* WMo2N3 in P-6m2, No. 187: GGA-PBE (remark: doubtful: it includes the strain energy of another functional's geometry) configurational energy (P-3m1 ordering taken as zero) 2.228 meV/atom
* InBPSb in Pmm2: PET-OMAD-S (machine-learned potential) ΔH_f 0.18 eV atom⁻¹
* W2MoSi6 in C2/m, No. 12, (001) plane strained biaxially by +0.5%: GGA-PBEsol average volume per atom 13.5 Å^3/atom
* MgZnSSe in Pmm2, No. 25, +1% strain applied along the [001] axis: GLLB-SC average electron effective mass 0.22 m_0
* ordered Si0.5Ge0.5 in Pm, No. 6: GFN1-xTB (tight binding) average volume per atom 23.1 Å^3/atom
* MgCd2SeTe2 in P3m1: revPBE+D3 (remark: without LO-TO splitting) highest Γ-point phonon frequency 305 cm⁻¹
* NaTiSi2O6 in C2/c, No. 15, -0.75% strain applied along the [100] axis: MACE-MPA-0 (machine-learned potential) average volume per atom 11.3 Å^3/atom [measured: unstrained NaTiSi2O6 (C2/c): volume 10.93 Å³/atom (200 K, diffraction)]
* Zr2RhAuSn2 in R3m, No. 160: GGA-PBE calculated smallest direct gap 1.172 eV
* Pb2SnSSe2 in Immm, No. 71, -0.75% strain applied along the [100] axis: GGA-PBE average volume per atom 28.6 Å^3/atom
* Y2PtZn in P4/mmm, No. 123: GGA-PBE incompressibility 78 GPa
* InGa3Te4 in P3m1: r2SCAN+D3(BJ) (remark: doubtful: it includes the strain energy of another functional's geometry) ΔH_f -0.41 eV atom⁻¹
* LaBiFe2O6 in R32, No. 155: GGA-PBE average DOS within approximately ±0.2 eV of the Fermi level 0.497 states/eV per atom, electron spin polarization in an energy window around E_F -55.98 %, maximum site-projected spin moment 3.003 μB
* gamma-gallium(II) selenide: GW (G0W0@PBEsol) calculated smallest direct gap 1.906 eV [measured: band gap 2.0 eV]
* SrSc2TiO6 in P4/mmm: MACE-MPA-0 (machine-learned potential) average volume per atom 12.9 Å^3/atom
* rock salt calcium monoselenide, -1.2% strain applied along the [111] axis: PBE0 calculated smallest direct gap 4.786 eV [measured: unstrained CaSe (NaCl type, Fm-3m): smallest direct gap 4.9 eV (single crystal, 2 K, direct gap at X point)]
* Ga4PAs3 in Pm, at 1.5 GPa: HSE06@PBE calculated band-gap energy 1.57 eV [measured: Ga4PAs3 (alloy, F-43m): band gap 1.72 eV (film, photoluminescence)]
* Li3Ga in Fm-3m, No. 225: LDA density ρ 2.576 g/cm3, cell parameter a 6.158 Å
* Hf2Zr2C3N in R-3m, -1% biaxial strain in the (0001) plane: vdW-DF-C09 average DOS within approximately ±0.2 eV of the Fermi level 0.154 states/eV per atom
* ordered Ge0.5Si0.5O2 in P21212, No. 18, (100) plane strained biaxially by +1.2%: GGA-PBEsol static dielectric constant 13.0
* In2AlSb3 in P3m1: GGA-PBEsol incompressibility 46 GPa
* NaAu7O4 in C2/m, No. 12: SevenNet-l3i5 (machine-learned potential) average volume per atom 18.0 Å^3/atom
* Ca2FeNbO6 in Pmm2: r²SCAN average DOS within approximately ±0.2 eV of the Fermi level 0.100 states/eV per atom, electron spin polarization in an energy window around E_F -53.15 %, maximum site-projected spin moment 3.984 μB
* Sc2InN3 in C2/m, +0.8% biaxial strain in the (001) plane: LDA d_max from Sc to its first coordination shell 2.260 Å, strain along the (001) plane normal -0.543 %
* Ge3C in P3m1, No. 156: r2SCAN+D3(BJ) ΔH_f 0.53 eV atom⁻¹